Simulation summary

Calculations on HfCl$_{4}$ [No. 13] with GGA-PBE yield a computed band gap of 3.9 eV. With PET-MAD-S 1.6 (machine-learned potential), we obtain for Zn3S2Se [P3m1] (-2.4% biaxial strain in the (11-20) plane) an energy difference ΔE with respect to the unstrained lattice of 9.955 meV/atom and a mean biaxial stress (tension positive) of -3.331 GPa. With GGA-PBE, we obtain for Pd$_{2}$BiAs [No. 187] (remark: without LO-TO splitting) a highest optical phonon frequency at Γ of 174 1/cm. With GGA-PBE, we obtain for WS$_{3}$ [No. 221] a DOS near E$_{F}$ (about ±0.2 eV) of 0.654 states/eV per atom and a mean carrier speed at the Fermi energy of 5.173 10⁵ m/s. Calculations on Ge$_{3}$Si$_{5}$C$_{5}$Sn$_{3}$ [No. 160] with GGA-PBEsol (remark: doubtful: it includes the strain energy of another functional's geometry) yield an E$_{f}$ of 0.5 eV per atom. Calculations on Pb$_{5}$Ge$_{11}$ [No. 156] with r²SCAN yield a V/N of 28 Å^3/atom. Calculations on MgGeAs2 [Pna21] with BLYP+D3 yield an E$_{f}$ of -0.5 eV per atom. With GGA-PBE, we obtain for ScTaPd6 [P4/mmm] (remark: doubtful: it includes the strain energy of another functional's geometry) an E$_{f}$ of -0.7 eV per atom. With PET-MAD-S 1.6+D3(BJ) (machine-learned potential), we obtain for ordered LiAlSe1.5Te0.5 [C2, #5] a wavenumber of the lowest-lying optical phonon at the Brillouin zone centre (negative if imaginary) of 69.55 1/cm. With GGA-PBEsol, we obtain for RuCoSi4 [P4/mmm] (at 8 GPa) a V/N of 13 Å^3/atom. With HSE, we obtain for CuAu-ordered GaP$_{0.5}$As$_{0.5}$ a computed band gap of 1.5 eV. When GaP0.5As0.5 (alloy, F-43m) is measured, the band gap is 2.0 eV (300 K). Calculations on Cs$_{3}$LuBr$_{6}$ [No. 225] (under 1.5 GPa) with PBE0@PBE yield a computed band gap of 6.2 eV. With GGA-PBEsol, we obtain for ordered Si$_{0.5}$Sn$_{0.5}$ [No. 8] ((001) plane strained biaxially by +3%) (remark: doubtful) an energy difference ΔE with respect to the unstrained lattice of 7.714 meV/atom. Calculations on WGeO$_{4}$ [No. 13] with GGA-PBE yield an E$_{f}$ of -1.8 eV per atom. Calculations on HgCd3S2Se2 [P3m1] (+1% biaxial strain in the (0001) plane) with GGA-PBE yield an energy difference ΔE with respect to the unstrained lattice of 1.445 meV/atom and a mean biaxial stress (tension positive) of 0.816 GPa. With GGA-PBE, we obtain for KYAu$_{10}$ [No. 191] a computed band gap of 0.0 eV.